MACE-MPA-0 (machine-learned potential) run on WVO4 (Cmmm) (remark: doubtful: it relaxed to a cell whose proportions differ from the given one's by over 8%) finished: volume = 11.5 Å³ per atom
PET-MAD-S 1.6 (machine-learned potential) run on YSc4N5 (I4/m) finished: c44 = 153.4 GPa, Poisson's ratio (Hill) = 0.171, vL (polycrystal) = 9.014 km/s, transverse acoustic velocity vT in polycrystalline form = 5.678 km/s, Debye temperature from elastic constants = 813.0 K
PBE+U run on SrCr2Ga2O7 (C2/c) finished: volume = 14.7 Å³ per atom
DFT-PBEsol run on GeSnO4 (Cmmm) (remark: doubtful) finished: static dielectric constant κ = 13.6
rigid-ion Morse (force field) run on SrCaZr2O6 (Cmmm) finished: lowest zone-centre optic mode frequency (negative when imaginary) = -45.45 cm-1
DFT-PBE run on AuCuSn8 (C222), under biaxial strain of +1% in the (001) plane (remark: doubtful) finished: relative change in the (001) interplanar spacing = -0.724 %
optB88-vdW run on TaWN2 (P4/mmm) finished: volume = 10.6 Å³ per atom
DFT-PBE run on NbCrN2 (Pmm2), +2.4% uniaxial strain parallel to [001] finished: volume = 9.8 Å³ per atom
DFT (LDA) run on HfZr2TiN4 (Pmm2), +1.5% biaxial strain in the (001) plane finished: mean density of states in a window of roughly ±0.2 eV centred on EF = 0.365 states/eV per atom
rev-vdW-DF2 run on GeGa2Te4 (R-3m) finished: volume = 27.2 Å³ per atom
DFT-PBE run on PdFe (Pm-3m), same cell size and shape as CoFe finished: mean density of states in a window of roughly ±0.2 eV centred on EF = 1.185 states/eV per atom, average band velocity magnitude at EF = 3.324 10⁵ m/s, spin polarization around the Fermi energy = -83.63 %, largest atomic spin magnetic moment = 2.967 Bohr magnetons [experiment: unstrained PdFe (P4/mmm): ordered moment 3.01 μB (powder, for Fe, neutron diffraction at room temperature)]
r2SCAN+rVV10 run on W3MoO12 (P4), -3% biaxial strain in the (001) plane (remark: doubtful) finished: CBM effective mass = 0.30 m₀